According to r2SCAN+U, orthorhombic CsCuO2 [Cmcm, orthorhombic] has a bulk modulus of 35 GPa.
According to DD-r2SCANH with spin-orbit coupling, monoclinic Ag2HgSSe3Si [Cm, monoclinic] has an excess of the least direct gap over the band gap by DD-r2SCANH of 0.07 eV.
According to r2SCAN+rVV10, orthorhombic Ho6Se4Zn [Cmcm, orthorhombic] has a formation energy of -1.54 eV/atom.
At the r²SCAN level, the monoclinic BeGe2N4Zn (010) surface [Pc, monoclinic] shows an ionization potential of 5.65 eV.
According to r2SCAN+U, monoclinic CaCuO7V2 [P21/c, monoclinic] has a volume of 13.3 Å³/atom. Experimentally, CaCuO7V2 (P2/c) has a volume of 13.67 Å³/atom (diffraction).
According to PBE0, BaZnO2 [P3121] has a formation energy of -2.13 eV/atom.
At the r2SCAN+rVV10 level, Pb4SiS6 [Cc] shows a volume of 26.4 Å³/atom.
According to r2SCANh, orthorhombic BaCdGa4O8 [Imm2, orthorhombic] has a volume of 13.6 Å³/atom.
According to Boltzmann equation in r2SCAN+rVV10, monoclinic La2SnTe [C2/c, monoclinic] has a mean width of the phonons, as a share of their frequency, at 300 K by the Boltzmann equation in r2SCAN of 0.40 %.
At the HSE level, monoclinic Ag2GeS4Zn [Pc, monoclinic] shows a calculated band gap of 2.28 eV. When Ag2GeS4Zn (tetragonal, I-42m) is measured, the band gap is 2.5 eV.
At the HSE level, orthorhombic Ga2MgN4Si [Pmn21, orthorhombic] (temperature: 300) shows a lattice thermal conductivity in its best direction at 300 K by the Boltzmann equation in HSE06 of 82.30 W/(m K), a mean lattice thermal conductivity with one isotope of each element at 300 K by the Boltzmann equation in HSE06 of 81.21 W/(m K), a share of the heat-carrying phonons' scattering that is by four-phonon collisions at 300 K by the Boltzmann equation in HSE06 of 2.1 %, a free path beyond which half of the heat is carried at 300 K by the Boltzmann equation in HSE06 of 434.9 nm, a lattice thermal conductivity along a at 300 K by the Boltzmann equation in HSE06 of 82.30 W/(m K) and a lattice thermal conductivity along b at 300 K by the Boltzmann equation in HSE06 of 72.86 W/(m K).
According to r²SCAN, orthorhombic PtTm3 [Pnma, orthorhombic] has a volume of 26.0 Å³/atom.
At the HSE level, tetragonal ordered Mg0.4Cd0.2Zn0.4Se [I-4m2, tetragonal] shows a calculated band gap of 2.59 eV.
According to Ziman's formula (on r2SCAN's electron-phonon coupling, with PBEsol's spin-orbit correction), orthorhombic HgLiMg3 [Cmcm, orthorhombic] has a rise of the phonon-limited resistivity with temperature at 300 K in r2SCAN, with any correction for spin-orbit coupling of 0.373 % per K.
At the r²SCAN level, the hexagonal BiSc2Se (10-11) surface [P63/mmc, hexagonal] shows a work function of 4.07 eV.
According to r²SCAN, orthorhombic BiGaLaSb [C2221, orthorhombic] has a shear modulus of 35 GPa and a Young's modulus of 88 GPa.